DFT results

[DFT (r2SCAN)] monoclinic Sm2O3 (space group C2/m): incompressibility = 143 GPa [lab value: bulk modulus = 125 GPa (polycrystal, fit of published Young's and shear moduli to zero porosity and 0 degC)]
[r2SCAN+rVV10] monoclinic SbAsSe3 (space group P21/c): incompressibility = 20 GPa
[r2SCAN+U] Ba4SrFeOs2O12 (space group P4): incompressibility = 116 GPa
[DFT (r2SCAN)] La2MgHfO6 (space group P21/c): incompressibility = 151 GPa
[r2SCAN+rVV10] orthorhombic KCsSb (space group Pnma): incompressibility = 15 GPa
[DFT (r2SCAN)] cubic Ni6CoMn (space group Fm-3m): incompressibility = 205 GPa
[DFT (r2SCAN)] orthorhombic CoScB4 (space group Pbam): incompressibility = 235 GPa
[DFT (r2SCAN)] 2H-CoBaO3: incompressibility = 101 GPa
[DFT (PBEsol)] tetragonal AlInRh4Sc2 (space group P4/mmm): incompressibility = 175 GPa
[DFT (r2SCAN)] hexagonal LiBC (space group P63/mmc): incompressibility = 159 GPa
[DFT (r2SCAN)] orthorhombic Mn3Te (space group Cmcm): incompressibility = 62 GPa
[DFT (r2SCAN)] monoclinic AuAg2Ge2Si3P6 (space group Cm): incompressibility = 84 GPa
[DFT (r2SCAN)] In6SnO7(OH)7 (space group P1): incompressibility = 132 GPa
[r2SCAN+rVV10] cubic Sn2Rb2S3 (space group I213): incompressibility = 15 GPa
[r2SCAN+rVV10] rhombohedral Y2AsTe (space group R-3m): incompressibility = 75 GPa
[DFT (r2SCAN)] tetragonal In4ZnAg (space group I422): incompressibility = 55 GPa
[DFT (r2SCAN)] tetragonal BaGeAs2 (space group I-42d): incompressibility = 44 GPa
[DFT (r2SCAN)] tetragonal Th10Ga5Pd17O18 (space group I4/mmm): incompressibility = 180 GPa
[DFT (r2SCAN)] BaIr2BeB (space group I4mm): incompressibility = 96 GPa
[DFT (r2SCAN)] rhombohedral SnIn3O6 (space group R-3): incompressibility = 53 GPa
[r2SCAN+rVV10] trechmannite (AgAsS2): incompressibility = 38 GPa
[DFT (r2SCAN)] trigonal GaS (space group P-3m1): incompressibility = 24 GPa [lab value: GaS (P63/mmc): bulk modulus = 37 GPa]
[DFT (r2SCAN)] monoclinic SiO2 (space group C2/m): incompressibility = 86 GPa [lab value: SiO2 (amorphous, fused silica): bulk modulus = 37 GPa (298 K, adiabatic)]
[DFT (PBEsol)] rutile-type RhO2: incompressibility = 268 GPa